Computed values

beta-gallium monoselenide, 2D slab, number of layers: 3 / HSE06@PBE / calculated direct gap Eg,dir 2.017 eV [experimental value: bulk GaSe (P63/mmc): smallest direct gap 1.97 eV (powder, diffuse reflectance)]
Ba2YNbO6 (Fm-3m), (110) surface, 12.0 Å film / HSE06@PBE / calculated direct gap Eg,dir 3.914 eV [experimental value: bulk Ba2YNbO6 (Fm-3m): band gap 3.8 eV (powder, diffuse reflectance)]
HgZnTe2 (R3m), (11-20) surface, 11.3 Å film / GGA-PBE / calculated direct gap Eg,dir 0.802 eV
AgInSe2 (AISe) (P3m1, no. 156), (11-20) facet, 8.6 Å thick / DFT-LDA / calculated direct gap Eg,dir 0.778 eV [experimental value: bulk AgInSe2 (chalcopyrite, I-42d): band gap 1.2 eV (direct)]
2H-aluminum monophosphide (10-10) surface, 10.0 Å thick / PBE0@PBE / calculated direct gap Eg,dir 3.383 eV [experimental value: bulk AlP (zincblende, F-43m): smallest direct gap 3.62 eV (298 K)]
InGaS2 (R3m, no. 160), 2D slab, number of layers: 2 / HSE06@PBE / calculated direct gap Eg,dir 2.262 eV
Pb2P2S7 (001) surface (C2, no. 5), 7.3 Å thick / GGA-PBEsol / calculated direct gap Eg,dir 2.185 eV
ZnSnO3 (C2/m) / GGA-PBE / calculated direct gap Eg,dir 1.630 eV [experimental value: ZnSnO3 (R-3): band gap 3.7 eV (powder, optical absorption)]
beta-trisilicon tetranitride (P63/m, no. 176) / r2SCAN+D4 / calculated direct gap Eg,dir 5.178 eV [experimental value: Si3N4 (c (cubic), Fd-3m): band gap 4.8 eV]
B1 magnesium selenide / HSE06@PBE / calculated direct gap Eg,dir 3.546 eV [experimental value: MgSe (zincblende, F-43m): band gap 4.0 eV]
KCl (muriate of potash), (110) thin film, ≈9 Å thick, K → Na substitution at the outermost K sites / HSE06@PBE / calculated direct gap Eg,dir 5.444 eV
NaLiAl2O4 (C2/m), (010) surface, 7.1 Å film / HSE06@PBE / calculated direct gap Eg,dir 4.768 eV
Sc3AlN4 (010) surface (C2/m, no. 12), 6.2 Å thick / HSE03 (remark: doubtful: the cells may differ in a second way, such as a distortion that only some of them made, so their differences needn't come from the stated change) / calculated direct gap Eg,dir 2.003 eV
tetragonal hafnium(IV) oxide / HSE06@PBE / calculated direct gap Eg,dir 6.482 eV [experimental value: HfO2 (monoclinic, P21/c): smallest direct gap 5.61 eV (powder, 300 K, diffuse reflectance)]
B2NP (11-20) surface (P3m1, no. 156), 5.8 Å thick / optB88-vdW / calculated direct gap Eg,dir 1.172 eV
Bi2Sb2Se3Te3 (Pm), sheet, 2 layers / PBEsol+D3(BJ) / calculated direct gap Eg,dir 0.471 eV
InGa2AlSb4 (R3m), (11-20) surface, 11.0 Å film / r²SCAN / calculated direct gap Eg,dir 0.864 eV
monoclinic gallium sesquioxide (100) surface, 6.0 Å thick / DFT-LDA / calculated direct gap Eg,dir 2.186 eV [experimental value: bulk Ga2O3 (β, C2/m): smallest direct gap 4.9 eV (ARPES)]
beta-trigermanium tetranitride (0001) surface, 4.6 Å thick / DFT-LDA / calculated direct gap Eg,dir 0.473 eV
Cu2NCl (100) surface (C2, no. 5), 4.7 Å thick / GGA-PBEsol (remark: doubtful: the gap is so narrow that the bands may be crossed or inverted) / calculated direct gap Eg,dir 0.058 eV
beta-YPS (110) surface (C2/m, no. 12), 10.8 Å thick / GGA-PBEsol / calculated direct gap Eg,dir 4.152 eV
AlCl3 (aluminium trichloride) (C2/m, no. 12), 2D slab, layer number N = 1 / PBE+D3(BJ) / calculated direct gap Eg,dir 5.510 eV
MgZnBr4 (C2/m, no. 12), 2D slab, number of layers: 3 / PBE+D3(BJ) / calculated direct gap Eg,dir 3.491 eV
CuPt-ordered GaInAs2 (11-20) surface, 4.2 Å thick / r²SCAN / calculated direct gap Eg,dir 2.067 eV [experimental value: Ga0.5In0.5As (alloy, F-43m): band gap 0.72 eV (polycrystal, 300 K, direct, n = 5e16 to 2.5e18 cm-3, photoconductivity)]
Zn4Se2TeS (I-42m, no. 121) / HSE06@PBE / calculated direct gap Eg,dir 2.284 eV
MgGeO3 (magnesium metagermanate) (C2/m, no. 12) / HSE06@PBE / calculated direct gap Eg,dir 3.977 eV [experimental value: MgGeO3 (Pbca): optical gap 5.68 eV (polycrystal, 295 K, diffuse reflectance)]
Ge4S3Se5 (100) surface (C2, no. 5), 5.1 Å thick / PBE0@PBE / calculated direct gap Eg,dir 3.209 eV
KAsF6 (potassium hexafluoroarsenate(V)) (R-3, no. 148), (11-20) facet, 3.7 Å thick / HSE06@PBE / calculated direct gap Eg,dir 8.378 eV
anatase-type zirconium(IV) oxide (001) surface, 5.3 Å thick / GGA-PBEsol / calculated direct gap Eg,dir 3.730 eV [experimental value: bulk ZrO2 (monoclinic, P21/c): smallest direct gap 5.3 eV (electron energy loss spectroscopy)]
delafossite copper indium oxide (11-20) surface, 10.1 Å thick / HSE06+D3(BJ) / calculated direct gap Eg,dir 1.377 eV
BiSbTe3 (P2/m), sheet, 1 layer / HSE06@PBE / calculated direct gap Eg,dir 1.387 eV
cubic boron monoarsenide (F-43m, no. 216) / HSE / calculated direct gap Eg,dir 4.106 eV [experimental value: smallest direct gap 4.12 eV (298 K, ellipsometry)]